DFT results

hexagonal HfSi2 [P6_222, #180] was studied in hybrid DFT (HSE06), where its computed VBM–CBM gap equals 0.00 eV. Experiment gives HfSi2 (Cmcm) a band gap of 0 eV (metallic, no gap).

Within hybrid DFT (HSE06), MgHgTe2 [C2/c] is found to have a computed VBM–CBM gap of 1.53 eV.

monoclinic MgGeO3 [P2_1/m, #11] (-3% uniaxial strain along [010]) was studied in rev-vdW-DF2, where its computed VBM–CBM gap equals 3.21 eV. In experiments on unstrained MgGeO3 (Pbca), the optical gap is 5.68 eV (polycrystal, 295 K, diffuse reflectance).

Within hybrid DFT (HSE06), orthorhombic Cr2OSBr2 [Pmmn, #59] (at 1.5 GPa) is found to have a computed VBM–CBM gap of 2.09 eV.